Computed values

TM run on monoclinic Au3Ni4 (C2/m, #12), alternating spin-up and spin-down (010) planes finished: net magnetic moment μ = 0.00 μB/atom
r²SCAN run on hexagonal ScCo2C (P6222, #180), -1.2% uniaxial strain parallel to [1-100] finished: calculated VBM–CBM gap = 0.00 eV
rMS-RPBEl run on LiPd2Zn (Fm-3m) finished: V/N = 13.5 Å^3/atom
r²SCAN run on orthorhombic NaB6C (Amm2, #38), biaxially strained by +2% in the (001) plane finished: electron effective mass = 0.35 mₑ
PBEsol run on tetragonal MgMn2Rh3 (P4/mmm, #123) finished: 589 nm reflectivity = 57.89 %, extinction coefficient k at 589 nm = 3.544, index of refraction at 193 nm = 0.948, extinction coefficient k at 193 nm = 1.924
r²SCAN run on wurtzite MgTe (P63mc), -4.5% uniaxial strain along [11-20], other dimensions held finished: electron effective mass = 0.20 mₑ
MACE-MPA-0 (machine-learned potential) run on tetragonal TiV5W2 (I4/mmm, #139) finished: stiffness matrix element C44 = 29.40 GPa, ν_VRH = 0.395, polycrystalline longitudinal elastic wave velocity vl = 5.243 km s⁻¹, transverse sound velocity vt of the polycrystalline aggregate = 2.189 km s⁻¹, elastic Debye temperature θD = 302.8 K
PBEsol run on AgSbO2 (R-3m) finished: DOS within ~0.2 eV of EF = 1.058 states/eV per atom, average Fermi velocity = 2.686 10⁵ m/s
TM run on trigonal PdIr2Si2 (P-3m1, #164) finished: V/N = 14.2 Å^3/atom
PBEsol+DMFT run on Cu5Rh7 (P3m1) finished: largest persistent d-electron local moment in the paramagnet = 0.229 Bohr magnetons, largest instantaneous d-electron local moment = 1.310 Bohr magnetons, m*/m_band = 1.251
PBEsol run on Pt3Au7 (Amm2) finished: ΔHf = 0.04 eV atom⁻¹
WC run on orthorhombic SrMgSn2Se4 (Cmmm, #65), biaxially strained by +3% in the (100) plane (remark: doubtful) finished: index of refraction at 589 nm = 3.543, extinction coefficient k at 589 nm = 2.962
optB88-vdW run on Bi2Si2O7 (Fd-3m) finished: V/N = 11.2 Å^3/atom
PBEsol run on MgSc2Se4 (P-42m) finished: electron effective mass = 1.22 mₑ
HSE06 run on Au8Cd3 (C2/m) finished: DOS within ~0.4 eV of EF = 0.242 states/eV per atom
LDA run on triclinic BaCaHgP2 (P1, #1), P1 ordering, 57% unlike pairs (remark: doubtful: it includes the strain energy of another functional's geometry) finished: ΔHf = -0.99 eV atom⁻¹
HSE12s run on CaYFe2O5 (P4/mmm) finished: DOS within ~0.2 eV of EF = 0.030 states/eV per atom, spin polarization near the Fermi level = -100 %, maximum spin magnetic moment on a single atom = 4.038 Bohr magnetons
OFR2 run on trigonal SrCaAu2Ga2 (P-3m1, #164), -3% uniaxial strain parallel to [0001] (remark: doubtful: the k-mesh, or the interpolation on it, may be too coarse) finished: DOS within ~0.2 eV of EF = 0.531 states/eV per atom
r2SCAN+D3(BJ) run on monoclinic benzene (C6H6), biaxially strained by +1.5% in the (001) plane finished: V/N = 9.3 Å^3/atom [lab value: unstrained C6H6 (P21/c): volume = 8.51 Å³/atom (296 K, diffraction)]
MACE-MPA-0 (machine-learned potential) run on Zr2CrRh (Cmmm) finished: bulk modulus B0 = 124 GPa
PBEsol run on MgZn5S6 (P3m1) finished: low-frequency dielectric constant = 8.6
r²SCAN run on tetragonal LaCoNb2O7Cl (P4/mmm, #123) finished: V/N = 14.7 Å^3/atom
HSE06 run on orthorhombic Co6CuAg (Pmm2, #25), P = 2.5 GPa finished: calculated VBM–CBM gap = 0.00 eV
HSE06 run on Ti2CrMo (P4/mmm), on the lattice of V2CrMo finished: net magnetic moment μ = 0.69 μB/atom
r2SCAN-L run on tetragonal BiGa2AlN4 (I-4, #82) finished: hole effective mass (harmonic mean over directions) = 1.262 mₑ
LDA run on rhombohedral B5AlN4Sb2 (R3, #146) (remark: doubtful: it includes the strain energy of another functional's geometry) finished: ΔHf = -0.22 eV atom⁻¹
GFN1-xTB (tight binding) run on cubic WPd12 (Im-3, #204) finished: bulk modulus B0 = 142 GPa
mBEEF run on tetragonal Hf5N4 (I4/m, #87), biaxially strained by -3.6% in the (110) plane (remark: doubtful: the k-mesh, or the interpolation on it, may be too coarse) finished: DOS within ~0.2 eV of EF = 0.420 states/eV per atom
PBEsol run on tetragonal AgAlGeSe4 (I-4, #82) finished: V/N = 24.4 Å^3/atom
r²SCAN run on YAlCO (R-3m), -1.6% uniaxial strain along [11-20] (remark: doubtful) finished: electron effective mass = 0.39 mₑ
GFN1-xTB (tight binding) run on trigonal GaAl3P3As (P3m1, #156) finished: V/N = 21.7 Å^3/atom
r²SCAN run on monoclinic NiVO4 (C2/m, #12), -1.5% uniaxial strain parallel to [010] finished: V/N = 10.9 Å^3/atom